DFT results

Task: estimate the HSE12s result for the (100) facet of ZrSc$_{2}$YSb$_{2}$ (I4mm) (6.2 Å slab).
Answer: calculated band gap 0.00 eV

Task: estimate the hybrid DFT (HSE06) result for the (001) facet of Ti$_{4}$TaC$_{5}$ (I4/m) (6.5 Å slab).
Answer: calculated band gap 0.00 eV

Q: What does HSEsol give for Ti$_{2}$HfMg$_{3}$N$_{6}$ (C2/m)?
A: The calculated band gap is 1.48 eV.

Q: What does hybrid DFT (HSE06) give for the (010) facet of AgLa$_{2}$F$_{8}$ (C2/m) (11.3 Å slab)?
A: The calculated band gap is 0.00 eV.

Q: What does hybrid DFT (HSE06) give for GaHf$_{2}$N (R$\bar{3}$m)?
A: The calculated band gap is 0.00 eV.

Q: What does DFT (PBEsol) give for PdRhSrP$_{2}$ (I$\bar{4}$m2)?
A: The calculated band gap is 0.00 eV.

Task: estimate the hybrid DFT (HSE06) result for the (010) facet of CuAg$_{8}$ (P$\bar{1}$) (9.7 Å slab).
Answer: calculated band gap 0.00 eV

Q: What does hybrid DFT (HSE06) give for OsFeMn$_{10}$ (P1)?
A: The calculated band gap is 0.00 eV.

Q: What does HSEsol give for LaOBr (P4/nmm)?
A: The calculated band gap is 5.22 eV.
As measured, it has an optical gap of 5.35 eV (powder, diffuse reflectance edge).

Task: estimate the hybrid DFT (HSE06) result for CrV$_{4}$ (R$\bar{3}$m).
Answer: calculated band gap 0.00 eV

Q: What does DFT (r2SCAN) give for the (100) facet of SnRu$_{2}$Mg$_{2}$ (P4/mbm) (13.2 Å slab)?
A: The calculated band gap is 0.00 eV.

Task: estimate the SCAN+rVV10 result for MoCaO$_{4}$ (P4/nbm).
Answer: calculated band gap 3.25 eV
Experimentally, MoCaO4 (tetragonal scheelite, I41/a) has a band gap of 3.79 eV (powder, UV-vis diffuse reflectance).

Task: estimate the DFT (PBEsol) result for Au2AlGaGe2Se8 (C2).
Answer: calculated band gap 0.67 eV

Task: estimate the hybrid DFT (HSE06) result for the (010) surface of MgCd2S3 (Cmc21) (3.5 Å film).
Answer: calculated band gap 3.55 eV

Q: What does hybrid DFT (HSE06) give for Pd$_{7}$Pt$_{2}$ (P$\bar{3}$1m)?
A: The calculated band gap is 0.00 eV.

Task: estimate the DFT (r2SCAN) result for the (100) surface of Ca4Pd2N (I4/mmm) (9.3 Å film).
Answer: calculated band gap 0.00 eV

Q: What does GW (G₀W₀@r2SCAN) give for Ag$_{5}$Na$_{7}$Sb$_{4}$O$_{16}$ (P2)?
A: The calculated band gap is 2.21 eV.

Task: estimate the HISS result for the (101) surface of Ti5AlSb2 (I4/mcm) (6.9 Å film).
Answer: calculated band gap 0.00 eV

Task: estimate the HSE06+D3 result for Sn$_{2}$TiZr$_{2}$Se$_{10}$ (C2/m).
Answer: calculated band gap 0.85 eV

Task: estimate the SG4 result for Pb5SSe2Te2 (Imm2).
Answer: calculated band gap 0.30 eV

Task: estimate the hybrid DFT (HSE06) result for the (010) facet of Sn$_{5}$In (Cmmm) (21.6 Å slab).
Answer: calculated band gap 0.00 eV

Task: estimate the DFT (r2SCAN) result for the (10$\bar{1}$0) facet of W$_{2}$Nb (P$\bar{3}$m1) (11.7 Å slab).
Answer: calculated band gap 0.00 eV

Task: estimate the v2-sregTM result for the (10$\bar{1}$0) facet of Pt$_{7}$Rh$_{2}$ (P$\bar{3}$1m) (16.5 Å slab).
Answer: calculated band gap 0.00 eV

Task: estimate the DFT (r2SCAN) result for the (101) facet of IrZr$_{2}$ (I4/mcm) (8.5 Å slab).
Answer: calculated band gap 0.00 eV
In the lab, bulk IrZr2 (I4/mcm) shows a band gap of 0 eV (a metal, no gap).